Formula, Symmetry, Method, Remark, Debye temperature derived from elastic moduli [K], experiment
bct Sn, I4/mmm, GGA-PBEsol, -, 149.7, "Sn (phase not stated): Debye temperature 195 K (calorimetric, low temperature)"
tetragonal ordered Sc0.5In0.25Al0.25N, P4/mmm, GGA-PBEsol, -, 749.3, -
orthorhombic ordered Sn0.25Si0.25Ge0.5, Pmm2, MACE-MPA-0 (machine-learned potential), -, 274.7, -
fcc Co, -, revPBE, -, 488.2, Debye temperature 410 K (cubic)
hexagonal ScLuLa2O6, P-6m2, GGA-PBEsol, -, 412.7, -
CuPt-type In0.5Ga0.5As, -, LDA, doubtful, 279.0, -
SiSn, P63/mmc, SevenNet-l3i5 (machine-learned potential), -, 181.2, -
tetragonal ordered AlP0.5As0.5, P-4m2, LDA, -, 448.3, -
hexagonal HfSiC2, P63mc, GGA-PBEsol, -, 393.7, -
triclinic NbYO4, P-1, SevenNet-0 (machine-learned potential), -, 359.6, -
orthorhombic ordered GaP0.25As0.75, Pmm2, GFN1-xTB (tight binding), -, 290.2, -
trigonal ordered ZnS0.625Se0.375, P3m1, GGA-PBEsol, -, 318.8, -
CaTiO2Se, P3m1, GGA-PBE, -, 399.6, -
In2GaSb2P, Imm2, MACE-MPA-0 (machine-learned potential), -, 215.9, -
monoclinic In3PAsN, Pm, MACE-MPA-0 (machine-learned potential), -, 257.7, -
monoclinic ordered YSc0.5In0.5N2, P2/m, RPBE, -, 558.2, -
Heusler MnCo2Si, Fm-3m, GGA-PBE, -, 568.5, "Debye temperature 520 K (calorimetric, low-temperature specific heat)"
monoclinic Ga3InN3As, Cm, PET-OMat-S (machine-learned potential), -, 389.9, -
orthorhombic B3PAsSb, Imm2, MACE-MPA-0 (machine-learned potential), -, 486.6, -
orthorhombic PtHfS2Se2, Imm2, GGA-PBE, -, 190.9, -
MgCd2ZnS4, P3m1, GGA-PBEsol, -, 260.0, -
trigonal GeSi5, P3m1, r²SCAN, -, 583.0, -
cubic HfSe2, Pa-3, PET-OMAD-S+D3(BJ) (machine-learned potential), -, 217.4, -
monoclinic ordered In0.5Ga0.5P0.75Sb0.25, Pm, PET-MAD-S 1.6 (machine-learned potential), -, 292.5, -